ordered MoS0.25Se1.75 [#8] / GFN1-xTB (tight binding) (remark: doubtful: it relaxed to a cell whose proportions differ from the given one's by over 8%) / volume 20.0 Å³ per atom
SbBN2 [P-3m1] / rev-vdW-DF2 / volume 14.0 Å³ per atom
LaYSc2O6 [#164], -1.5% biaxial strain in the (0001) plane / PBE / volume 14.2 Å³ per atom
CoNbMo2O10 [#99] / PET-OMat-S (machine-learned potential) / volume 14.6 Å³ per atom
Mg2Cu [P6222], -1% uniaxial strain along [1-100] / PET-MAD-S 1.6 (machine-learned potential) / volume 17.6 Å³ per atom [measured: unstrained Mg2Cu (Fddd): volume = 18.22 Å³/atom (diffraction)]
cubic strontium titanate, -0.8% biaxial strain in the (001) plane / PBEsol / volume 11.7 Å³ per atom [measured: unstrained SrTiO3 (Pm-3m): volume = 11.91 Å³/atom (diffraction)]
TiO2 [P6422] / GFN1-xTB (tight binding) / volume 17.0 Å³ per atom [measured: TiO2 (P42/mnm): volume = 10.41 Å³/atom (diffraction)]
AgHgO [#123], at 2.5 GPa / r2SCAN / volume 17.5 Å³ per atom
rutile niobium dioxide [#136] / LDA / volume 11.3 Å³ per atom [measured: NbO2 (I41/a): volume = 11.69 Å³/atom (diffraction)]
ordered Hf0.5Zr0.5N [#187], -1.5% uniaxial strain along [1-100] / PBEsol / volume 11.5 Å³ per atom
Ga5AlP5Sb [P3m1] / PET-OMat-S (machine-learned potential) / volume 22.2 Å³ per atom
Pt3S2Se4 [#8] / GFN1-xTB (tight binding) (remark: doubtful: it relaxed to a cell whose proportions differ from the given one's by over 8%) / volume 18.9 Å³ per atom
YSc2Ga3N6 [P3m1] / PBEsol / volume 10.8 Å³ per atom
Sr3MgCoO6 [#167], spins alternating (0001) planes / PBEsol / volume 12.6 Å³ per atom
ordered PbZr0.5Ti0.5O3 [#107], +1% uniaxial strain along [001] / PET-MAD-S 1.6 (machine-learned potential) / volume 13.6 Å³ per atom
ordered Hg0.5Zn0.5Te [#186] / PBEsol / volume 31.1 Å³ per atom
nickeline (NiAs) [P63/mmc], at 15 GPa / MS2 / volume 12.7 Å³ per atom [measured: NiAs (P63/mmc) at ambient pressure: volume = 14.07 Å³/atom (diffraction)]
ordered ZnS0.875Se0.125 [#6], -1.5% uniaxial strain along [010] / Stillinger-Weber (force field) / volume 20.2 Å³ per atom
baddeleyite (zirconia), +1% uniaxial strain along [001] / MACE-MPA-0 (machine-learned potential) / volume 12.4 Å³ per atom [measured: unstrained ZrO2 (P21/c): volume = 11.70 Å³/atom (diffraction)]
ordered Cu2Sn0.5Si0.5O4 [#10] / PBE / volume 10.7 Å³ per atom
LaCoO3 (lanthanum cobaltite) [#74], spins ferromagnetic / PBE / volume 11.5 Å³ per atom [measured: LaCoO3 (Pm-3m): volume = 11.15 Å³/atom (diffraction)]
wurtzite beryllium telluride, -1.5% biaxial strain in the (0001) plane / GFN1-xTB (tight binding) / volume 20.9 Å³ per atom
Na2KScF6 [#225] / PBE / volume 18.2 Å³ per atom
LiMnAs2O7 [#5] / PBE+U / volume 12.3 Å³ per atom
omega-niobium [#191] / PBE / volume 18.5 Å³ per atom [measured: Nb (Im-3m): volume = 18.07 Å³/atom (diffraction)]
LaCu2Ge2 [#139], at 8 GPa / PET-OMat-S (machine-learned potential) / volume 17.0 Å³ per atom
Ti2NbTa2C5 [#160] / PET-OMat-S (machine-learned potential) / volume 10.9 Å³ per atom
4H-germanium, -3% biaxial strain in the (0001) plane / PBE / volume 22.8 Å³ per atom [measured: unstrained Ge (Fd-3m): volume = 22.64 Å³/atom (298 K, diffraction)]
Al3B3N5P [#38] / r2SCAN / volume 11.0 Å³ per atom
Tl2SbBi [#123], at 6 GPa / r²SCAN+D3(BJ) / volume 26.9 Å³ per atom
ordered IrCl1.5Br1.5 [#6] / LDA / volume 24.0 Å³ per atom
HfNbO4 [#115], at 3 GPa / PBE / volume 10.8 Å³ per atom